Calculated properties

r²SCAN+rVV10 gives ordered Sr1.5Ca0.5Sb [Immm] a volume of 35.7 Å³ per atom.

r2SCAN gives Mg2FeNi5B2 [P4/mbm] a volume of 10.8 Å³ per atom.

r2SCAN predicts that Zr5RhZn4 [P4/mmm] has a volume of 18.2 Å³ per atom.

r2SCAN predicts that BaRhAl [Pnma] has a volume of 25.8 Å³ per atom.

r²SCAN+U gives HgCr2O4 [Fd-3m] a volume of 11.8 Å³ per atom. In the lab, it shows a volume of 11.53 Å³/atom (293 K, diffraction).

r²SCAN+rVV10 gives C16H4F10N4 [P-1] a volume of 10.3 Å³ per atom. As measured, it has a volume of 10.82 Å³/atom (100 K, diffraction).

r²SCAN+rVV10 predicts that Tl2HgBr2 [P21/m] has a volume of 33.4 Å³ per atom.

r2SCAN gives CuAgAuGa [F-43m] a volume of 15.3 Å³ per atom.

r2SCAN predicts that ZrNiIn2 [Cmcm] has a volume of 18.8 Å³ per atom.

r2SCAN gives Yb(HF)(BF4)2F [P21/m] a volume of 10.8 Å³ per atom.

r²SCAN+rVV10 predicts that PtC10N2H8Cl2F2 [P-1] has a volume of 11.4 Å³ per atom. Experimentally, it has a volume of 11.95 Å³/atom (150 K, diffraction).

r2SCAN predicts that Yb4MgPd [F-43m] has a volume of 28.6 Å³ per atom.

r2SCAN predicts that Mn2Ni3Zn [P4/mmm] has a volume of 12.1 Å³ per atom.

r2SCAN predicts that EuPdSbO6 [P-31c] has a volume of 13.1 Å³ per atom.

r²SCAN+rVV10 gives SrPtBi2 [Cmcm] a volume of 29.3 Å³ per atom.

r2SCAN gives MgHfCo4 [F-43m] a volume of 13.3 Å³ per atom.